First-principles data

We ran HSE06 on Ir8Si3Ge (No. 6) and found that its volume is 13.5 Å^3/atom.
When Hf2RuPdBi2 (I-42d) is calculated with PBEsol, the volume is 21.6 Å^3/atom.
We ran r²SCAN on TaIr (No. 51) and found that its volume is 15.8 Å^3/atom. Experiment gives it a volume of 15.47 Å³/atom (diffraction).
When Sc6Al2O (Fm-3m) is calculated with WC, the volume is 18.6 Å^3/atom.
When Mg3ZnO4 (No. 6) is calculated with SevenNet-0 (machine-learned potential), the volume is 12.3 Å^3/atom.
We ran r²SCAN on BaSrAgSb (No. 216) and found that its volume is 33.8 Å^3/atom.
We ran r²SCAN+rVV10 on Tl2PtCl5Br (No. 107) and found that its volume is 26.0 Å^3/atom.
When Ti3FeIr2 (No. 123) is calculated with r²SCAN, the volume is 14.2 Å^3/atom.
When Ga4Al5InP4Sb6 (No. 8) is calculated with PET-OMat-S (machine-learned potential), the volume is 26.7 Å^3/atom.
We ran HSE06+D3 on CaMgP2Se6 (R3) and found that its volume is 26.0 Å^3/atom.
We ran r²SCAN on Ca2CdAsSb (Cmc21) and found that its volume is 28.1 Å^3/atom.
When NbMo6 (No. 12) is calculated with PBEsol, the volume is 15.6 Å^3/atom.